NiCdO₄ (Imma) (pressurized to 6 GPa) was studied in GGA-PBEsol, where its calculated band gap equals 0.00 eV.
Within GGA-PBEsol, Fe₂CoAg (Pmmm) is found to have a calculated band gap of 0.00 eV.
Within AM05, InGaAlSb₃ (P3m1) is found to have a calculated band gap of 0.00 eV.
TiTa₂NbC₄ (R3m) ((0001) biaxial strain, ε = +2%) was studied in GGA-PBEsol, where its calculated band gap equals 0.00 eV.
ScGaN₂ (P3m1) was studied in HSE, where its calculated band gap equals 3.11 eV.
boron nitride (BN) (P6₃/mmc) ((0001) biaxial strain, ε = +1%) was studied in HSE06@PBE, where its calculated band gap equals 4.80 eV. Experimentally, unstrained BN (hexagonal, P63/mmc) has a band gap of 5.8 eV (direct).
Within HSE06+D3(BJ), CuZn₂GaS₄ (I4̄2m) is found to have a calculated band gap of 2.67 eV.
cubic zinc(II) sulfide ((001) biaxial strain, ε = +0.5%) was studied in HSE06@PBE, where its calculated band gap equals 3.36 eV. When unstrained ZnS (β, F-43m) is measured, the band gap is 3.6 eV (0 K).
TiSnGe2O8 (Cmmm) (on the lattice of HfSnGe2O8) was studied in HSE, where its calculated band gap equals 3.27 eV.
Within r2SCAN+rVV10, Fe2PCl (P4mm) (-2% uniaxial strain along [110]) is found to have a calculated band gap of 0.00 eV.
hexagonal La2O3 (P-3m1) (at 9 GPa) was studied in PBE0@PBE, where its calculated band gap equals 6.37 eV. As measured, La2O3 (P-3m1) at ambient pressure has a band gap of 5.4 eV (single crystal, optical absorption edge).
yttrium niobate (YNbO₄) (Cmmm) was studied in GGA-PBE, where its calculated band gap equals 2.26 eV. Experiment gives YNbO4 (C2/c) a band gap of 4.1 eV (powder, absorption edge and luminescence excitation).
CdZnTe2 (P3m1) (at 3 GPa) was studied in HSE06@PBE, where its calculated band gap equals 1.77 eV.
Within GGA-PBE, BaCaRu₂O₆ (P4/mmm) (at the lattice parameters of BaCaZr₂O₆) is found to have a calculated band gap of 0.00 eV.
TiSn₃S₈ (R3̄m) was studied in DFT-LDA, where its calculated band gap equals 0.32 eV.
Within DFT-LDA, PbSi5N8 (R-3m) is found to have a calculated band gap of 0.87 eV.
Mg2LaPd9 (R-3m) (on the lattice of Mg2LaNi9) was studied in GGA-PBE, where its calculated band gap equals 0.00 eV.
cubic silicon nitride ((001) biaxial strain, ε = +1.5%) was studied in HSE06@PBE, where its calculated band gap equals 4.44 eV. Measurements on unstrained Si3N4 (γ, spinel, Fd-3m) find a band gap of 5.05 eV (direct).
Within r²SCAN, TiTa (Cmmm) (on the lattice of TiMo) is found to have a calculated band gap of 0.00 eV.
Within r²SCAN, W₄Mo₃N₇ (P6̄m2) ((112̄0) biaxial strain, ε = +1.2%) is found to have a calculated band gap of 0.00 eV.
lanthanum tantalate (LaTaO₄) (P4̄m2) (at the lattice parameters of YTaO₄) was studied in HSE06@PBE, where its calculated band gap equals 3.57 eV.
GeSiN₂O (Cm) was studied in HSE06@PBE, where its calculated band gap equals 5.34 eV.
FeCoPt₂ (Cmmm) (strained +3% in shear between [001] and [010]) was studied in r²SCAN, where its calculated band gap equals 0.00 eV.
Within HSE, TiGe3O8 (Pmmm) (on the lattice of SnGe3O8) is found to have a calculated band gap of 2.45 eV.
Within HSE06@PBE, In₃GaSe₂S₂ (P3m1) (pressurized to 6 GPa) is found to have a calculated band gap of 1.55 eV.
SbBP2 (P3m1) was studied in SCAN, where its calculated band gap equals 0.00 eV.
gamma-cuprous bromide ((111) biaxial strain, ε = +2%) was studied in GGA-PBEsol, where its calculated band gap equals 0.37 eV. When unstrained CuBr (F-43m) is measured, the band gap is 2.94 eV (298 K).
Within HSE06@PBE, InGa₃Se₂S₂ (P3m1) ((0001) biaxial strain, ε = +2%) is found to have a calculated band gap of 1.23 eV.
Within HSE03, rhombohedral barium titanium oxide is found to have a calculated band gap of 3.78 eV. In the lab, BaTiO3 (tetragonal, P4mm) shows a band gap of 3.2 eV.
Within DFT-LDA, an isolated sheet of chromium ditelluride (CrTe₂) (remark: not the ground state) is found to have a calculated band gap of 0.00 eV.
palladium(II) selenide (PdSe) (Fm3̄m) was studied in DFT-LDA, where its calculated band gap equals 0.00 eV. Measurements on PdSe (B34, P42/m) find a band gap of 0.2 eV (polycrystal, thermal gap, n-type).
orthorhombic ZnSiN2 (Pna21) (+0.5% biaxial strain in the (001) plane) was studied in PBE0@PBE, where its calculated band gap equals 5.50 eV.